Simulation summary

ordered BeGeAs1.5P0.5 [No. 5]; r²SCAN; aa component of the lattice thermal conductivity tensor at 300 K (BTE with r2SCAN force constants) 40.39 W/(m K); r2SCAN lattice thermal conductivity κL in the b direction at 300 K from the phonon Boltzmann equation 41.84 W/(m K); phonon thermal conductivity along the c axis at 300 K from r2SCAN Boltzmann transport calculations 41.24 W/(m K); κ-weighted median phonon MFP (r2SCAN, BTE, 300 K) 300.3 nm; κL (avg., isotopically pure, 300 K, r2SCAN-BTE) 44.95 W/(m K); Γ_4ph/Γ_total of heat-carrying phonons at 300 K (r2SCAN, BTE) 5.0 %
AlB2-type TiB2 [P6/mmm]; r²SCAN; average volume per atom 9 Å³/atom; vs experimental value: volume 8.59 Å³/atom (diffraction)
Aurivillius-phase strontium bismuth tantalum oxide [No. 36]; HSE06, of the electrons alone, at long wavelengths; refractive index 2.190; double refraction 0.025; vs experimental value: SrBi2Ta2O9 (Cmc21): refractive index 2.25 (film, at 1064 nm)
MgInGaO4 [No. 91]; HSE06, on the structure from r²SCAN, of the electrons alone, at long wavelengths; Δn (HSE06) 0.001; n_HSE06 1.891
Nb8Fe(012) surface [No. 69], NM calculation; r²SCAN; surface energy per unit area 2.5 J m⁻²
Ra2CoO3 [Immm]; r²SCAN+rVV10 (remark: without LO-TO splitting); ω_max(Γ) 518 cm⁻¹
MgZn2Te3 [No. 36]; r²SCAN; average volume per atom 30 Å³/atom
Rb3InBi2 [No. 72]; r²SCAN; bulk modulus B0 11 GPa
manganese(IV) oxide (MnO2) [No. 162]; r²SCAN+U; shear elastic modulus 153 GPa; Young's modulus 378 GPa
Zr5Pb3Sn [P63/mcm]; phonons alone in r²SCAN, at 300 K; mean free path of conduction electrons at 300 K with the r2SCAN meta-GGA 5.0 nm
stannite copper zinc silicon selenide; r²SCAN+rVV10; aa component of the lattice thermal conductivity tensor at 300 K (BTE with r2SCAN force constants) 6.19 W/(m K); r2SCAN lattice thermal conductivity κL in the b direction at 300 K from the phonon Boltzmann equation 6.19 W/(m K); phonon thermal conductivity along the c axis at 300 K from r2SCAN Boltzmann transport calculations 5.61 W/(m K); κ-weighted median phonon MFP (r2SCAN, BTE, 300 K) 173.3 nm; κL (avg., isotopically pure, 300 K, r2SCAN-BTE) 6.07 W/(m K); Γ_4ph/Γ_total of heat-carrying phonons at 300 K (r2SCAN, BTE) 14.9 %
Zn3Te2Se [No. 44]; r²SCAN; average volume per atom 27 Å³/atom
KBaSb [No. 189]; r²SCAN+rVV10; enthalpy of formation -1.0 eV per atom
Fe2CoCu [No. 139]; r²SCAN; maximum local magnetic moment 2.92 μ_B; net magnetization 1.87 T; magnitude of the spin polarisation P at the Fermi energy 50 %; energy change from FM to the most stable non-FM ordering 229 meV per magnetic atom
CoOs3(221) surface [No. 221], NM calculation; r²SCAN; work function Φ 4.9 eV
BaZn2O3 [No. 71], temperature: 300; HSE06; lattice thermal conductivity along the c axis at 300 K (BTE, HSE06) 3.76 W/(m K)
Al2Si2O5(OH)4 [P1]; HSE06; calculated minimum direct energy gap 7.17 eV
ErFe6Ga6 [No. 71]; r²SCAN+DMFT at 600 K with a fixed double counting, paramagnetic, from the conductivity under 0.5 eV; DMFT plasma frequency from the optical conductivity below 0.5 eV 3.83 eV
Hf5VSi4 [P4/m], (210) surface; r²SCAN; surface energy per unit area 2.3 J m⁻²
SrRh5As2 [No. 71]; r²SCAN; average volume per atom 17 Å³/atom
AgIn3P2Te2 [No. 115]; r²SCAN+rVV10; average volume per atom 29 Å³/atom
Sm-type elemental lithium(11-20) surface; r²SCAN; work function Φ 3.0 eV; vs experimental value: Li (phase not stated): work function 2.9 eV (polycrystal, flagged as not well substantiated, field emission)
wurtzite lanthanum mononitride; r²SCAN; shear elastic modulus 21 GPa; Young's modulus 58 GPa
chalcopyrite copper aluminium disulphide; r²SCAN+rVV10; ρ 3.54 g/cm^3; E_hull (compound itself excluded from the hull) -54 meV per atom; cohesive energy 4.47 eV per atom; vs experimental value: density 3.47 g/cm³ (chalcopyrite)